{"formula": "B2Hf3", "sg": "P4/mbm, #127", "xc": "r2SCAN", "elastic stiffness constant C33 [GPa]": 257.2, "elastic stiffness constant C44 [GPa]": 127.7, "Poisson's ratio (Voigt–Reuss–Hill average)": 0.253, "longitudinal sound velocity vl (polycrystalline) [km s⁻¹]": 4.848, "speed of sound (shear waves, polycrystal) [km s⁻¹]": 2.788, "Debye temperature ΘD from the average sound velocity [K]": 377.7}
{"formula": "carbon dioxide (CO2)", "sg": "P42/mnm, #136", "xc": "HSE06+D3", "elastic stiffness constant C33 [GPa]": 10.82, "elastic stiffness constant C44 [GPa]": 6.39, "Poisson's ratio (Voigt–Reuss–Hill average)": 0.296, "measured": "CO2 (Pa-3): Poisson's ratio 0.26 (80 K)"}
{"formula": "LuGaF6", "sg": "R-3", "xc": "r2SCAN", "elastic stiffness constant C33 [GPa]": 79.73, "elastic stiffness constant C44 [GPa]": 47.25, "longitudinal sound velocity vl (polycrystalline) [km s⁻¹]": 3.299, "speed of sound (shear waves, polycrystal) [km s⁻¹]": 2.331, "Debye temperature ΘD from the average sound velocity [K]": 310.6}
{"formula": "Al2BeN4Si", "sg": "I-42m, #121", "xc": "PBEsol", "elastic stiffness constant C33 [GPa]": 337.1, "elastic stiffness constant C44 [GPa]": 195.0, "Poisson's ratio (Voigt–Reuss–Hill average)": 0.233, "longitudinal sound velocity vl (polycrystalline) [km s⁻¹]": 11.03, "speed of sound (shear waves, polycrystal) [km s⁻¹]": 6.505, "Debye temperature ΘD from the average sound velocity [K]": 1016}
{"formula": "Al2C2Cr3Ta", "sg": "P3m1, #156", "xc": "HSE06", "elastic stiffness constant C33 [GPa]": 356.1, "elastic stiffness constant C44 [GPa]": 170.2, "Poisson's ratio (Voigt–Reuss–Hill average)": 0.212, "longitudinal sound velocity vl (polycrystalline) [km s⁻¹]": 7.423, "speed of sound (shear waves, polycrystal) [km s⁻¹]": 4.489, "Debye temperature ΘD from the average sound velocity [K]": 652.5}
{"formula": "LuPt5As", "sg": "P4/mmm", "xc": "r2SCAN", "elastic stiffness constant C33 [GPa]": 295.4, "elastic stiffness constant C44 [GPa]": 62.88, "Poisson's ratio (Voigt–Reuss–Hill average)": 0.348, "longitudinal sound velocity vl (polycrystalline) [km s⁻¹]": 4.093, "speed of sound (shear waves, polycrystal) [km s⁻¹]": 1.974, "Debye temperature ΘD from the average sound velocity [K]": 258.2}
{"formula": "Cr3Te4", "sg": "R-3, #148", "case": "in the Mo3Te4 lattice", "xc": "r2SCAN", "elastic stiffness constant C33 [GPa]": 19.82, "elastic stiffness constant C44 [GPa]": 14.23, "Poisson's ratio (Voigt–Reuss–Hill average)": 0.162, "longitudinal sound velocity vl (polycrystalline) [km s⁻¹]": 2.026, "speed of sound (shear waves, polycrystal) [km s⁻¹]": 1.287, "Debye temperature ΘD from the average sound velocity [K]": 141.5}
{"formula": "In3Sc3Se8Sn", "sg": "R-3m, #166", "xc": "PBEsol", "elastic stiffness constant C33 [GPa]": 46.04, "elastic stiffness constant C44 [GPa]": 25.89, "Poisson's ratio (Voigt–Reuss–Hill average)": 0.257, "longitudinal sound velocity vl (polycrystalline) [km s⁻¹]": 3.622, "speed of sound (shear waves, polycrystal) [km s⁻¹]": 2.073, "Debye temperature ΘD from the average sound velocity [K]": 232.9}